DFT results

HSE06 gives ordered Ge<sub>0.2</sub>Si<sub>0.8</sub> [I4<sub>1</sub>/a] a calculated lowest direct bandgap of 1.86 eV.
r2SCAN gives Na<sub>3</sub>W<sub>2</sub>Mo<sub>2</sub>O<sub>13</sub> [I4/mmm] a calculated bandgap energy of 0.0 eV.
r2SCAN gives ScW3Re2B4 [Pmmm] a ΔE<sub>f</sub> of -0.4 eV per atom.
PBE gives IrBe<sub>2</sub> [I4/mmm] a D<sub>calc</sub> of 11.44 g/cm3, an energy of cohesion of 5.46 eV per atom and a DOS at E<sub>F</sub> of 0.20 per eV per atom.
r2SCANh gives FeCl<sub>3</sub> [R-3c] a largest local moment of 4.01 μ_B, a saturation magnetization of 0.00 T and a ferromagnetic stabilization energy relative to the lowest competing magnetic order of -145 meV per magnetic atom. When FeCl3 (R-3) is measured, the ordered moment is 4.3 μB (for Fe, 4.2 K, neutron diffraction).
PBE predicts that MgSO<sub>3</sub> [P-43m] has a ΔE<sub>f</sub> of -1.8 eV per atom. As measured, MgSO3 (phase not stated) has a formation enthalpy of -241 kcal/mol (298 K).
HSE06+D3 predicts that PtTiSe<sub>4</sub> [P2/m] has a calculated lowest direct bandgap of 0.37 eV, a D<sub>calc</sub> of 7.55 g/cm3 and an energy relative to competing phases of 85 meV/atom.
r2SCAN predicts that LaMn [Pm-3m] has a net magnetic moment μ of 1.9 μB per atom.